Calculated properties

formula	space group	functional	remark	magnetic moment per atom [μB/atom]	lab value
CN2Zr3	P-3m1, #164	GGA-PBEsol	-	0.00	-
YbBr2	Pbcn	r2SCAN+rVV10	-	0.00	-
γ-germanium nitride	Fd-3m, #227	r²SCAN	-	0.00	-
B2Co2LaNi	Cmmm, #65	r²SCAN	-	0.00	-
Cs2F5Pd	P4/mmm, #123	r²SCAN	-	0.00	-
N2S3Y4	R-3m, #166	r²SCAN	-	0.00	-
Lu2S4Y	Cmmm, #65	GGA-PBEsol	-	0.00	-
Br17Li10Sc3Te	I-4c2, #120	r²SCAN	-	0.00	-
Li2LuGa	Fm-3m	r²SCAN	-	0.00	-
α-chromium oxyhydroxide	R3m, #160	r2SCAN+rVV10	-	0.00	-
iodic acid	P212121, #19	r2SCAN+D4	-	0.00	-
AlB2-type holmium diboride	-	r²SCAN	4f moments left out	0.00	net moment = 3 μB/atom (in a field of 5 T, at 2 K, by magnetisation, on a single crystal)
Ag2Lu	I4/mmm, #139	r²SCAN	-	0.00	-
Hg2K	Imma, #74	r²SCAN	-	0.00	-
Ca2INaO6	R-3, #148	r²SCAN	-	0.00	-
copper(I) phosphide	Pm-3m, #221	r²SCAN	-	0.00	-
ScZr2NbC4	I4/mmm	r²SCAN	-	0.00	-
Na3S3SeV	P21, #4	r2SCAN+rVV10	-	0.00	-
tin tungstate	Ama2, #40	r²SCAN	-	0.00	-
AuITe2	Pmma, #51	r2SCAN+rVV10	-	0.00	-
Au3KLu2	P4/mmm, #123	r²SCAN	-	0.00	-
BaCu2As2	I4/mmm	r2SCAN+rVV10	-	0.00	-
BaGe2S5	Fd-3m, #227	r2SCAN+rVV10	-	0.00	-
CuSb3	R-3m	r2SCAN+rVV10	-	0.00	-